{"formula": "rhombohedral RbAgF6", "sg": "R-3, no. 148", "case": "temperature: 300", "xc": "Boltzmann equation in PET-MAD, on a structure that the potential relaxed and DFT didn't", "average lattice thermal conductivity at room temperature from the Boltzmann transport equation with a machine-learned potential [W m-1 K-1]": 0.71, "largest principal value of the lattice thermal conductivity tensor at room temperature (machine learning interatomic potential, phonon BTE) [W m-1 K-1]": 0.79, "Boltzmann-transport lattice thermal conductivity κl along the poorest-conducting direction at room temperature from a machine-learned force field [W m-1 K-1]": 0.67, "κph anisotropy ratio (max/min, 300 K, MLFF + BTE)": 1.18, "direction-averaged LTC in the isotopically pure limit at room temperature (MLP-based phonon BTE) [W m-1 K-1]": 0.71, "average phonon linewidth-to-frequency ratio at room temperature from the Boltzmann transport equation with a machine-learned interatomic potential [%]": 7.2}
{"formula": "trigonal CaZn2P2", "sg": "P-3m1, no. 164", "case": "temperature: 300, grain: 50", "xc": "Boltzmann equation in PET-MAD, on a structure that the potential relaxed and DFT didn't", "average lattice thermal conductivity at room temperature from the Boltzmann transport equation with a machine-learned potential [W m-1 K-1]": 6.39, "largest principal value of the lattice thermal conductivity tensor at room temperature (machine learning interatomic potential, phonon BTE) [W m-1 K-1]": 6.98, "Boltzmann-transport lattice thermal conductivity κl along the poorest-conducting direction at room temperature from a machine-learned force field [W m-1 K-1]": 5.22, "κph anisotropy ratio (max/min, 300 K, MLFF + BTE)": 1.34, "direction-averaged LTC in the isotopically pure limit at room temperature (MLP-based phonon BTE) [W m-1 K-1]": 6.64, "average phonon linewidth-to-frequency ratio at room temperature from the Boltzmann transport equation with a machine-learned interatomic potential [%]": 2.2, "lab value": "thermal conductivity = 3.3 W/(m K) (295 K, experimental lattice thermal conductivity)"}
{"formula": "orthorhombic BaPt2O4", "sg": "Pnma, no. 62", "case": "temperature: 300", "xc": "Boltzmann equation in PET-MAD, on a structure that the potential relaxed and DFT didn't", "average lattice thermal conductivity at room temperature from the Boltzmann transport equation with a machine-learned potential [W m-1 K-1]": 10.23, "largest principal value of the lattice thermal conductivity tensor at room temperature (machine learning interatomic potential, phonon BTE) [W m-1 K-1]": 19.70, "Boltzmann-transport lattice thermal conductivity κl along the poorest-conducting direction at room temperature from a machine-learned force field [W m-1 K-1]": 3.34, "κph anisotropy ratio (max/min, 300 K, MLFF + BTE)": 5.89, "direction-averaged LTC in the isotopically pure limit at room temperature (MLP-based phonon BTE) [W m-1 K-1]": 10.35, "average phonon linewidth-to-frequency ratio at room temperature from the Boltzmann transport equation with a machine-learned interatomic potential [%]": 0.7}
{"formula": "monoclinic platinum(IV) oxide", "sg": "C2/m, no. 12", "case": "temperature: 300", "xc": "Boltzmann equation in PET-MAD, on a structure that the potential relaxed and DFT didn't", "average lattice thermal conductivity at room temperature from the Boltzmann transport equation with a machine-learned potential [W m-1 K-1]": 55.53, "largest principal value of the lattice thermal conductivity tensor at room temperature (machine learning interatomic potential, phonon BTE) [W m-1 K-1]": 101.08, "Boltzmann-transport lattice thermal conductivity κl along the poorest-conducting direction at room temperature from a machine-learned force field [W m-1 K-1]": 24.01, "κph anisotropy ratio (max/min, 300 K, MLFF + BTE)": 4.21, "direction-averaged LTC in the isotopically pure limit at room temperature (MLP-based phonon BTE) [W m-1 K-1]": 56.27, "average phonon linewidth-to-frequency ratio at room temperature from the Boltzmann transport equation with a machine-learned interatomic potential [%]": 0.5}
{"formula": "KZnGaP2", "sg": "P3m1", "case": "temperature: 300", "xc": "Boltzmann equation in PET-MAD, on a structure that the potential relaxed and DFT didn't", "average lattice thermal conductivity at room temperature from the Boltzmann transport equation with a machine-learned potential [W m-1 K-1]": 4.94, "largest principal value of the lattice thermal conductivity tensor at room temperature (machine learning interatomic potential, phonon BTE) [W m-1 K-1]": 6.42, "Boltzmann-transport lattice thermal conductivity κl along the poorest-conducting direction at room temperature from a machine-learned force field [W m-1 K-1]": 1.98, "κph anisotropy ratio (max/min, 300 K, MLFF + BTE)": 3.25, "direction-averaged LTC in the isotopically pure limit at room temperature (MLP-based phonon BTE) [W m-1 K-1]": 5.07, "average phonon linewidth-to-frequency ratio at room temperature from the Boltzmann transport equation with a machine-learned interatomic potential [%]": 2.7}
{"formula": "orthorhombic PbSc2S4", "sg": "Pnma, no. 62", "case": "temperature: 300", "xc": "Boltzmann equation in PET-OMAD, on a structure that the potential relaxed and DFT didn't", "average lattice thermal conductivity at room temperature from the Boltzmann transport equation with a machine-learned potential [W m-1 K-1]": 1.10, "largest principal value of the lattice thermal conductivity tensor at room temperature (machine learning interatomic potential, phonon BTE) [W m-1 K-1]": 1.77, "Boltzmann-transport lattice thermal conductivity κl along the poorest-conducting direction at room temperature from a machine-learned force field [W m-1 K-1]": 0.75, "κph anisotropy ratio (max/min, 300 K, MLFF + BTE)": 2.38, "direction-averaged LTC in the isotopically pure limit at room temperature (MLP-based phonon BTE) [W m-1 K-1]": 1.10, "average phonon linewidth-to-frequency ratio at room temperature from the Boltzmann transport equation with a machine-learned interatomic potential [%]": 4.4}
{"formula": "RaMoO4", "sg": "I41/a", "case": "temperature: 300", "xc": "Boltzmann equation in PET-MAD, on a structure that the potential relaxed and DFT didn't", "average lattice thermal conductivity at room temperature from the Boltzmann transport equation with a machine-learned potential [W m-1 K-1]": 1.15, "largest principal value of the lattice thermal conductivity tensor at room temperature (machine learning interatomic potential, phonon BTE) [W m-1 K-1]": 1.24, "Boltzmann-transport lattice thermal conductivity κl along the poorest-conducting direction at room temperature from a machine-learned force field [W m-1 K-1]": 0.98, "κph anisotropy ratio (max/min, 300 K, MLFF + BTE)": 1.26, "direction-averaged LTC in the isotopically pure limit at room temperature (MLP-based phonon BTE) [W m-1 K-1]": 1.16, "average phonon linewidth-to-frequency ratio at room temperature from the Boltzmann transport equation with a machine-learned interatomic potential [%]": 5.4}
{"formula": "monoclinic IrSbS", "sg": "P2_1/c, no. 14", "case": "temperature: 300", "xc": "Boltzmann equation in PET-MAD, on a structure that the potential relaxed and DFT didn't", "average lattice thermal conductivity at room temperature from the Boltzmann transport equation with a machine-learned potential [W m-1 K-1]": 27.95, "largest principal value of the lattice thermal conductivity tensor at room temperature (machine learning interatomic potential, phonon BTE) [W m-1 K-1]": 29.49, "Boltzmann-transport lattice thermal conductivity κl along the poorest-conducting direction at room temperature from a machine-learned force field [W m-1 K-1]": 25.46, "κph anisotropy ratio (max/min, 300 K, MLFF + BTE)": 1.16, "direction-averaged LTC in the isotopically pure limit at room temperature (MLP-based phonon BTE) [W m-1 K-1]": 28.43, "average phonon linewidth-to-frequency ratio at room temperature from the Boltzmann transport equation with a machine-learned interatomic potential [%]": 0.2}
{"formula": "tetragonal Cu2BeTiSe4", "sg": "P-42m, no. 111", "case": "temperature: 300", "xc": "Boltzmann equation in PET-MAD, on a structure that the potential relaxed and DFT didn't", "average lattice thermal conductivity at room temperature from the Boltzmann transport equation with a machine-learned potential [W m-1 K-1]": 5.77, "largest principal value of the lattice thermal conductivity tensor at room temperature (machine learning interatomic potential, phonon BTE) [W m-1 K-1]": 6.81, "Boltzmann-transport lattice thermal conductivity κl along the poorest-conducting direction at room temperature from a machine-learned force field [W m-1 K-1]": 5.24, "κph anisotropy ratio (max/min, 300 K, MLFF + BTE)": 1.30, "direction-averaged LTC in the isotopically pure limit at room temperature (MLP-based phonon BTE) [W m-1 K-1]": 5.91, "average phonon linewidth-to-frequency ratio at room temperature from the Boltzmann transport equation with a machine-learned interatomic potential [%]": 1.4}
{"formula": "trigonal CeThN2Se", "sg": "P3m1, no. 156", "case": "temperature: 300", "xc": "Boltzmann equation in PET-OMat, on a structure that the potential relaxed and DFT didn't", "average lattice thermal conductivity at room temperature from the Boltzmann transport equation with a machine-learned potential [W m-1 K-1]": 9.76, "largest principal value of the lattice thermal conductivity tensor at room temperature (machine learning interatomic potential, phonon BTE) [W m-1 K-1]": 11.62, "Boltzmann-transport lattice thermal conductivity κl along the poorest-conducting direction at room temperature from a machine-learned force field [W m-1 K-1]": 6.04, "κph anisotropy ratio (max/min, 300 K, MLFF + BTE)": 1.92, "direction-averaged LTC in the isotopically pure limit at room temperature (MLP-based phonon BTE) [W m-1 K-1]": 9.88, "average phonon linewidth-to-frequency ratio at room temperature from the Boltzmann transport equation with a machine-learned interatomic potential [%]": 1.4}
{"formula": "tetragonal LiCePO", "sg": "P4/nmm, no. 129", "case": "temperature: 300", "xc": "Boltzmann equation in PET-OMat, on a structure that the potential relaxed and DFT didn't", "average lattice thermal conductivity at room temperature from the Boltzmann transport equation with a machine-learned potential [W m-1 K-1]": 7.79, "largest principal value of the lattice thermal conductivity tensor at room temperature (machine learning interatomic potential, phonon BTE) [W m-1 K-1]": 10.36, "Boltzmann-transport lattice thermal conductivity κl along the poorest-conducting direction at room temperature from a machine-learned force field [W m-1 K-1]": 2.65, "κph anisotropy ratio (max/min, 300 K, MLFF + BTE)": 3.91, "direction-averaged LTC in the isotopically pure limit at room temperature (MLP-based phonon BTE) [W m-1 K-1]": 8.14, "average phonon linewidth-to-frequency ratio at room temperature from the Boltzmann transport equation with a machine-learned interatomic potential [%]": 1.5}
{"formula": "hexagonal KBeSb", "sg": "P6_3/mmc, no. 194", "case": "temperature: 300, grain: 50", "xc": "Boltzmann equation in PET-MAD, on a structure that the potential relaxed and DFT didn't", "average lattice thermal conductivity at room temperature from the Boltzmann transport equation with a machine-learned potential [W m-1 K-1]": 8.31, "largest principal value of the lattice thermal conductivity tensor at room temperature (machine learning interatomic potential, phonon BTE) [W m-1 K-1]": 11.45, "Boltzmann-transport lattice thermal conductivity κl along the poorest-conducting direction at room temperature from a machine-learned force field [W m-1 K-1]": 2.01, "κph anisotropy ratio (max/min, 300 K, MLFF + BTE)": 5.70, "direction-averaged LTC in the isotopically pure limit at room temperature (MLP-based phonon BTE) [W m-1 K-1]": 8.44, "average phonon linewidth-to-frequency ratio at room temperature from the Boltzmann transport equation with a machine-learned interatomic potential [%]": 0.9}
{"formula": "Ba3CaB8S16", "sg": "P422", "case": "temperature: 300", "xc": "Boltzmann equation in PET-MAD, on a structure that the potential relaxed and DFT didn't", "average lattice thermal conductivity at room temperature from the Boltzmann transport equation with a machine-learned potential [W m-1 K-1]": 5.82, "largest principal value of the lattice thermal conductivity tensor at room temperature (machine learning interatomic potential, phonon BTE) [W m-1 K-1]": 14.85, "Boltzmann-transport lattice thermal conductivity κl along the poorest-conducting direction at room temperature from a machine-learned force field [W m-1 K-1]": 1.31, "κph anisotropy ratio (max/min, 300 K, MLFF + BTE)": 11.34, "direction-averaged LTC in the isotopically pure limit at room temperature (MLP-based phonon BTE) [W m-1 K-1]": 6.08, "average phonon linewidth-to-frequency ratio at room temperature from the Boltzmann transport equation with a machine-learned interatomic potential [%]": 1.7}
{"formula": "orthorhombic calcium bromide iodide", "sg": "Pnma, no. 62", "case": "temperature: 300", "xc": "Boltzmann equation in PET-MAD, on a structure that the potential relaxed and DFT didn't", "average lattice thermal conductivity at room temperature from the Boltzmann transport equation with a machine-learned potential [W m-1 K-1]": 1.04, "largest principal value of the lattice thermal conductivity tensor at room temperature (machine learning interatomic potential, phonon BTE) [W m-1 K-1]": 1.77, "Boltzmann-transport lattice thermal conductivity κl along the poorest-conducting direction at room temperature from a machine-learned force field [W m-1 K-1]": 0.54, "κph anisotropy ratio (max/min, 300 K, MLFF + BTE)": 3.27, "direction-averaged LTC in the isotopically pure limit at room temperature (MLP-based phonon BTE) [W m-1 K-1]": 1.04, "average phonon linewidth-to-frequency ratio at room temperature from the Boltzmann transport equation with a machine-learned interatomic potential [%]": 3.0}
{"formula": "CuGaO2", "sg": "R-3m", "case": "temperature: 300", "xc": "Boltzmann equation in PET-MAD, on a structure that the potential relaxed and DFT didn't", "average lattice thermal conductivity at room temperature from the Boltzmann transport equation with a machine-learned potential [W m-1 K-1]": 26.15, "largest principal value of the lattice thermal conductivity tensor at room temperature (machine learning interatomic potential, phonon BTE) [W m-1 K-1]": 41.52, "Boltzmann-transport lattice thermal conductivity κl along the poorest-conducting direction at room temperature from a machine-learned force field [W m-1 K-1]": 18.46, "κph anisotropy ratio (max/min, 300 K, MLFF + BTE)": 2.25, "direction-averaged LTC in the isotopically pure limit at room temperature (MLP-based phonon BTE) [W m-1 K-1]": 26.71, "average phonon linewidth-to-frequency ratio at room temperature from the Boltzmann transport equation with a machine-learned interatomic potential [%]": 2.1}
{"formula": "monoclinic bismuth(III) telluride", "sg": "C2/m, no. 12", "case": "temperature: 300", "xc": "Boltzmann equation in PET-MAD (on a structure that the potential relaxed and DFT didn't)", "average lattice thermal conductivity at room temperature from the Boltzmann transport equation with a machine-learned potential [W m-1 K-1]": 0.90, "direction-averaged LTC in the isotopically pure limit at room temperature (MLP-based phonon BTE) [W m-1 K-1]": 0.90, "average phonon linewidth-to-frequency ratio at room temperature from the Boltzmann transport equation with a machine-learned interatomic potential [%]": 3.0, "MFP below which phonons contribute 50% of κ_lat at room temperature (ML potential, BTE) [nm]": 15.9, "lab value": "Bi2Te3 (tetradymite, R-3m): thermal conductivity = 3 W/(m K) (300 K)"}
{"formula": "hexagonal RbBaSb", "sg": "P6_3/mmc, no. 194", "case": "temperature: 300", "xc": "Boltzmann equation in PET-MAD, on a structure that the potential relaxed and DFT didn't", "average lattice thermal conductivity at room temperature from the Boltzmann transport equation with a machine-learned potential [W m-1 K-1]": 0.98, "largest principal value of the lattice thermal conductivity tensor at room temperature (machine learning interatomic potential, phonon BTE) [W m-1 K-1]": 1.02, "Boltzmann-transport lattice thermal conductivity κl along the poorest-conducting direction at room temperature from a machine-learned force field [W m-1 K-1]": 0.97, "κph anisotropy ratio (max/min, 300 K, MLFF + BTE)": 1.05, "direction-averaged LTC in the isotopically pure limit at room temperature (MLP-based phonon BTE) [W m-1 K-1]": 0.99, "average phonon linewidth-to-frequency ratio at room temperature from the Boltzmann transport equation with a machine-learned interatomic potential [%]": 3.8}
{"formula": "orthorhombic Pb2MgMoO6", "sg": "Pmn2_1, no. 31", "case": "temperature: 300", "xc": "Boltzmann equation in PET-MAD, on a structure that the potential relaxed and DFT didn't", "average lattice thermal conductivity at room temperature from the Boltzmann transport equation with a machine-learned potential [W m-1 K-1]": 1.39, "largest principal value of the lattice thermal conductivity tensor at room temperature (machine learning interatomic potential, phonon BTE) [W m-1 K-1]": 1.84, "Boltzmann-transport lattice thermal conductivity κl along the poorest-conducting direction at room temperature from a machine-learned force field [W m-1 K-1]": 1.04, "κph anisotropy ratio (max/min, 300 K, MLFF + BTE)": 1.76, "direction-averaged LTC in the isotopically pure limit at room temperature (MLP-based phonon BTE) [W m-1 K-1]": 1.40, "average phonon linewidth-to-frequency ratio at room temperature from the Boltzmann transport equation with a machine-learned interatomic potential [%]": 5.9}
{"formula": "monoclinic Na2HgHfO4", "sg": "P2/c, no. 13", "case": "temperature: 300", "xc": "Boltzmann equation in PET-MAD, on a structure that the potential relaxed and DFT didn't", "average lattice thermal conductivity at room temperature from the Boltzmann transport equation with a machine-learned potential [W m-1 K-1]": 1.96, "largest principal value of the lattice thermal conductivity tensor at room temperature (machine learning interatomic potential, phonon BTE) [W m-1 K-1]": 2.31, "Boltzmann-transport lattice thermal conductivity κl along the poorest-conducting direction at room temperature from a machine-learned force field [W m-1 K-1]": 1.75, "κph anisotropy ratio (max/min, 300 K, MLFF + BTE)": 1.32, "direction-averaged LTC in the isotopically pure limit at room temperature (MLP-based phonon BTE) [W m-1 K-1]": 1.96, "average phonon linewidth-to-frequency ratio at room temperature from the Boltzmann transport equation with a machine-learned interatomic potential [%]": 6.2}
{"formula": "CuZn3RhO5", "sg": "R3m", "case": "temperature: 300", "xc": "Boltzmann equation in PET-MAD, on a structure that the potential relaxed and DFT didn't", "average lattice thermal conductivity at room temperature from the Boltzmann transport equation with a machine-learned potential [W m-1 K-1]": 22.88, "largest principal value of the lattice thermal conductivity tensor at room temperature (machine learning interatomic potential, phonon BTE) [W m-1 K-1]": 27.25, "Boltzmann-transport lattice thermal conductivity κl along the poorest-conducting direction at room temperature from a machine-learned force field [W m-1 K-1]": 14.14, "κph anisotropy ratio (max/min, 300 K, MLFF + BTE)": 1.93, "direction-averaged LTC in the isotopically pure limit at room temperature (MLP-based phonon BTE) [W m-1 K-1]": 24.72, "MFP below which phonons contribute 50% of κ_lat at room temperature (ML potential, BTE) [nm]": 61.4}
{"formula": "orthorhombic K3AgGe4", "sg": "Pmmn, no. 59", "case": "temperature: 300", "xc": "Boltzmann equation in PET-MAD, on a structure that the potential relaxed and DFT didn't", "average lattice thermal conductivity at room temperature from the Boltzmann transport equation with a machine-learned potential [W m-1 K-1]": 0.76, "largest principal value of the lattice thermal conductivity tensor at room temperature (machine learning interatomic potential, phonon BTE) [W m-1 K-1]": 1.03, "Boltzmann-transport lattice thermal conductivity κl along the poorest-conducting direction at room temperature from a machine-learned force field [W m-1 K-1]": 0.62, "κph anisotropy ratio (max/min, 300 K, MLFF + BTE)": 1.65, "direction-averaged LTC in the isotopically pure limit at room temperature (MLP-based phonon BTE) [W m-1 K-1]": 0.76, "average phonon linewidth-to-frequency ratio at room temperature from the Boltzmann transport equation with a machine-learned interatomic potential [%]": 4.6}
{"formula": "tetragonal BeTh3As2O4", "sg": "I-4m2, no. 119", "case": "temperature: 300", "xc": "Boltzmann equation in PET-MAD, on a structure that the potential relaxed and DFT didn't", "average lattice thermal conductivity at room temperature from the Boltzmann transport equation with a machine-learned potential [W m-1 K-1]": 7.00, "largest principal value of the lattice thermal conductivity tensor at room temperature (machine learning interatomic potential, phonon BTE) [W m-1 K-1]": 8.98, "Boltzmann-transport lattice thermal conductivity κl along the poorest-conducting direction at room temperature from a machine-learned force field [W m-1 K-1]": 3.05, "κph anisotropy ratio (max/min, 300 K, MLFF + BTE)": 2.95, "direction-averaged LTC in the isotopically pure limit at room temperature (MLP-based phonon BTE) [W m-1 K-1]": 7.01, "average phonon linewidth-to-frequency ratio at room temperature from the Boltzmann transport equation with a machine-learned interatomic potential [%]": 1.4}
{"formula": "orthorhombic sodium cuprate(III)", "sg": "Cmcm, no. 63", "case": "temperature: 300", "xc": "Boltzmann equation in PET-MAD, on a structure that the potential relaxed and DFT didn't", "average lattice thermal conductivity at room temperature from the Boltzmann transport equation with a machine-learned potential [W m-1 K-1]": 8.95, "largest principal value of the lattice thermal conductivity tensor at room temperature (machine learning interatomic potential, phonon BTE) [W m-1 K-1]": 18.42, "Boltzmann-transport lattice thermal conductivity κl along the poorest-conducting direction at room temperature from a machine-learned force field [W m-1 K-1]": 4.01, "κph anisotropy ratio (max/min, 300 K, MLFF + BTE)": 4.59, "direction-averaged LTC in the isotopically pure limit at room temperature (MLP-based phonon BTE) [W m-1 K-1]": 9.04, "average phonon linewidth-to-frequency ratio at room temperature from the Boltzmann transport equation with a machine-learned interatomic potential [%]": 2.4}
{"formula": "hexagonal YCuO2", "sg": "P6_3/mmc, no. 194", "case": "temperature: 300", "xc": "Boltzmann equation in PET-MAD, on a structure that the potential relaxed and DFT didn't", "average lattice thermal conductivity at room temperature from the Boltzmann transport equation with a machine-learned potential [W m-1 K-1]": 23.11, "largest principal value of the lattice thermal conductivity tensor at room temperature (machine learning interatomic potential, phonon BTE) [W m-1 K-1]": 27.22, "Boltzmann-transport lattice thermal conductivity κl along the poorest-conducting direction at room temperature from a machine-learned force field [W m-1 K-1]": 21.05, "κph anisotropy ratio (max/min, 300 K, MLFF + BTE)": 1.29, "direction-averaged LTC in the isotopically pure limit at room temperature (MLP-based phonon BTE) [W m-1 K-1]": 23.41, "average phonon linewidth-to-frequency ratio at room temperature from the Boltzmann transport equation with a machine-learned interatomic potential [%]": 1.7}
{"formula": "Li2BeGeO4", "sg": "Pmn21", "case": "temperature: 300", "xc": "Boltzmann equation in PET-MAD, on a structure that the potential relaxed and DFT didn't", "average lattice thermal conductivity at room temperature from the Boltzmann transport equation with a machine-learned potential [W m-1 K-1]": 27.40, "largest principal value of the lattice thermal conductivity tensor at room temperature (machine learning interatomic potential, phonon BTE) [W m-1 K-1]": 34.12, "Boltzmann-transport lattice thermal conductivity κl along the poorest-conducting direction at room temperature from a machine-learned force field [W m-1 K-1]": 17.3, "κph anisotropy ratio (max/min, 300 K, MLFF + BTE)": 1.97, "direction-averaged LTC in the isotopically pure limit at room temperature (MLP-based phonon BTE) [W m-1 K-1]": 29.23, "average phonon linewidth-to-frequency ratio at room temperature from the Boltzmann transport equation with a machine-learned interatomic potential [%]": 0.6}
{"formula": "trigonal LaGeAsO6", "sg": "P312, no. 149", "case": "temperature: 300, grain: 20", "xc": "Boltzmann equation in PET-MAD, on a structure that the potential relaxed and DFT didn't", "average lattice thermal conductivity at room temperature from the Boltzmann transport equation with a machine-learned potential [W m-1 K-1]": 9.31, "largest principal value of the lattice thermal conductivity tensor at room temperature (machine learning interatomic potential, phonon BTE) [W m-1 K-1]": 10.16, "Boltzmann-transport lattice thermal conductivity κl along the poorest-conducting direction at room temperature from a machine-learned force field [W m-1 K-1]": 7.61, "κph anisotropy ratio (max/min, 300 K, MLFF + BTE)": 1.33, "direction-averaged LTC in the isotopically pure limit at room temperature (MLP-based phonon BTE) [W m-1 K-1]": 9.36, "average phonon linewidth-to-frequency ratio at room temperature from the Boltzmann transport equation with a machine-learned interatomic potential [%]": 1.3}
{"formula": "orthorhombic Cs2GeAs2", "sg": "Ibam, no. 72", "case": "temperature: 300", "xc": "Boltzmann equation in PET-MAD, on a structure that the potential relaxed and DFT didn't", "average lattice thermal conductivity at room temperature from the Boltzmann transport equation with a machine-learned potential [W m-1 K-1]": 0.73, "largest principal value of the lattice thermal conductivity tensor at room temperature (machine learning interatomic potential, phonon BTE) [W m-1 K-1]": 1.40, "Boltzmann-transport lattice thermal conductivity κl along the poorest-conducting direction at room temperature from a machine-learned force field [W m-1 K-1]": 0.19, "κph anisotropy ratio (max/min, 300 K, MLFF + BTE)": 7.33, "direction-averaged LTC in the isotopically pure limit at room temperature (MLP-based phonon BTE) [W m-1 K-1]": 0.74, "average phonon linewidth-to-frequency ratio at room temperature from the Boltzmann transport equation with a machine-learned interatomic potential [%]": 3.9}
{"formula": "RbSrAs", "sg": "Pnma", "case": "temperature: 300", "xc": "Boltzmann equation in PET-MAD, on a structure that the potential relaxed and DFT didn't", "average lattice thermal conductivity at room temperature from the Boltzmann transport equation with a machine-learned potential [W m-1 K-1]": 1.38, "largest principal value of the lattice thermal conductivity tensor at room temperature (machine learning interatomic potential, phonon BTE) [W m-1 K-1]": 1.74, "Boltzmann-transport lattice thermal conductivity κl along the poorest-conducting direction at room temperature from a machine-learned force field [W m-1 K-1]": 1.07, "κph anisotropy ratio (max/min, 300 K, MLFF + BTE)": 1.63, "direction-averaged LTC in the isotopically pure limit at room temperature (MLP-based phonon BTE) [W m-1 K-1]": 1.39, "average phonon linewidth-to-frequency ratio at room temperature from the Boltzmann transport equation with a machine-learned interatomic potential [%]": 2.0}
{"formula": "Be2ThSe4", "sg": "Cccm", "case": "temperature: 300, grain: 50", "xc": "Boltzmann equation in PET-MAD, on a structure that the potential relaxed and DFT didn't", "average lattice thermal conductivity at room temperature from the Boltzmann transport equation with a machine-learned potential [W m-1 K-1]": 4.56, "largest principal value of the lattice thermal conductivity tensor at room temperature (machine learning interatomic potential, phonon BTE) [W m-1 K-1]": 4.75, "Boltzmann-transport lattice thermal conductivity κl along the poorest-conducting direction at room temperature from a machine-learned force field [W m-1 K-1]": 4.34, "κph anisotropy ratio (max/min, 300 K, MLFF + BTE)": 1.10, "direction-averaged LTC in the isotopically pure limit at room temperature (MLP-based phonon BTE) [W m-1 K-1]": 4.68, "average phonon linewidth-to-frequency ratio at room temperature from the Boltzmann transport equation with a machine-learned interatomic potential [%]": 1.0}
{"formula": "orthorhombic gallium tantalate", "sg": "Pbcn, no. 60", "case": "temperature: 300", "xc": "Boltzmann equation in PET-MAD, on a structure that the potential relaxed and DFT didn't", "average lattice thermal conductivity at room temperature from the Boltzmann transport equation with a machine-learned potential [W m-1 K-1]": 8.83, "largest principal value of the lattice thermal conductivity tensor at room temperature (machine learning interatomic potential, phonon BTE) [W m-1 K-1]": 10.23, "Boltzmann-transport lattice thermal conductivity κl along the poorest-conducting direction at room temperature from a machine-learned force field [W m-1 K-1]": 6.64, "κph anisotropy ratio (max/min, 300 K, MLFF + BTE)": 1.54, "direction-averaged LTC in the isotopically pure limit at room temperature (MLP-based phonon BTE) [W m-1 K-1]": 8.85, "average phonon linewidth-to-frequency ratio at room temperature from the Boltzmann transport equation with a machine-learned interatomic potential [%]": 1.9}
{"formula": "Zr2NS2Cl", "sg": "P-3m1", "case": "temperature: 300", "xc": "Boltzmann equation in PET-MAD, on a structure that the potential relaxed and DFT didn't", "average lattice thermal conductivity at room temperature from the Boltzmann transport equation with a machine-learned potential [W m-1 K-1]": 10.30, "largest principal value of the lattice thermal conductivity tensor at room temperature (machine learning interatomic potential, phonon BTE) [W m-1 K-1]": 15.27, "Boltzmann-transport lattice thermal conductivity κl along the poorest-conducting direction at room temperature from a machine-learned force field [W m-1 K-1]": 0.37, "κph anisotropy ratio (max/min, 300 K, MLFF + BTE)": 41.55, "direction-averaged LTC in the isotopically pure limit at room temperature (MLP-based phonon BTE) [W m-1 K-1]": 10.73, "average phonon linewidth-to-frequency ratio at room temperature from the Boltzmann transport equation with a machine-learned interatomic potential [%]": 2.4}
{"formula": "LaSe2", "sg": "P21/c", "case": "temperature: 300", "xc": "Boltzmann equation in PET-MAD, on a structure that the potential relaxed and DFT didn't", "average lattice thermal conductivity at room temperature from the Boltzmann transport equation with a machine-learned potential [W m-1 K-1]": 2.35, "largest principal value of the lattice thermal conductivity tensor at room temperature (machine learning interatomic potential, phonon BTE) [W m-1 K-1]": 2.56, "Boltzmann-transport lattice thermal conductivity κl along the poorest-conducting direction at room temperature from a machine-learned force field [W m-1 K-1]": 2.16, "κph anisotropy ratio (max/min, 300 K, MLFF + BTE)": 1.19, "direction-averaged LTC in the isotopically pure limit at room temperature (MLP-based phonon BTE) [W m-1 K-1]": 2.39, "average phonon linewidth-to-frequency ratio at room temperature from the Boltzmann transport equation with a machine-learned interatomic potential [%]": 1.5}